Calculated properties

When triclinic AuAgK₂O₄ (P1̄, triclinic) is calculated with SevenNet-l3i5+D3(BJ) (machine-learned potential) (remark: doubtful: the cell and its end members may not have kept one structure), the enthalpy of mixing ΔH_mix from the P21/c end members KAgO₂ and KAuO₂ is -15.01 meV/atom. We ran rev-vdW-DF2 on WHfSe2Te2 (P-6m2) and found that its mean density of states in a window of roughly ±0.4 eV centred on EF is 0.412 states/eV per atom. When tetragonal NiCoFe (I4mm, tetragonal) is calculated with LDA, the calculated VBM–CBM gap is 0.00 eV. We ran r²SCAN on a neutral C vacancy in CrCS (Pmn21) (24-atom cell) and found that its mean density of states in a window of roughly ±0.4 eV centred on EF is 0.614 states/eV per atom. We ran LDA on a 2D sheet of 2H-tungsten disulphide (1-layer) and found that its electron affinity χ is 4.09 eV. In the lab, WS2 (R3m) shows an electron affinity of 3.62 eV (film, 1 layer, inverse photoemission with UPS). We ran rev-vdW-DF2 on neutral S on the W site (site 2 of 3) in orthorhombic ordered W₀.₇₅Mo₀.₂₅S₂ (Pmm2, orthorhombic) (24-atom simulation cell) and found that its calculated largest energy gap near the Fermi level is 0.324 eV and its calculated energy gap between occupied and unoccupied states is 0.000 eV. Experimentally, W0.75Mo0.25S2 (alloy, P63/mmc) has a band gap of 2.27 eV (1 layer, 300 K, scanning tunnelling spectroscopy). When monoclinic Al₂YSc₃N₆ (C2, monoclinic) is calculated with GGA-PBE, the calculated VBM–CBM gap is 0.94 eV. When the (100) facet of tetragonal CuCo₃ (I4/mmm, tetragonal) (7.0-Å-thick slab) is calculated with GGA-PBE (remark: doubtful: it includes the strain energy of another functional's geometry), the γ_surf is 2.16 J/m2. When the (110) facet of tetragonal Al₄Ni (I4/m, tetragonal) (17.3-Å-thick slab) is calculated with GGA-PBEsol, the γ_surf is 0.85 J/m2. When a Mn atom occupying a vanadium lattice site in trigonal VFe₂N₃ (P3m1, trigonal) (on 1 of 4 sublattice sites) is calculated with LDA (remark: doubtful), the total spin moment per cell is 1.17 μ_B. When the (100) facet of orthorhombic ordered Mg₀.₂₅Zn₀.₇₅S (Pmn2₁, orthorhombic) (5.7-Å-thick slab) is calculated with PBE+D3(BJ), the calculated VBM–CBM gap is 3.31 eV. In experiments on Mg0.25Zn0.75S (alloy, P63mc), the band gap is 3.95 eV (film, 300 K, optical transmission). We ran HSE06@PBE on a sheet of ε-GaTe (P-6m2) (3 layers) and found that its calculated VBM–CBM gap is 1.05 eV. As measured, GaTe (C2/m) has a band gap of 1.67 eV (nanostructure, 4 layers, room-temperature photoluminescence peak).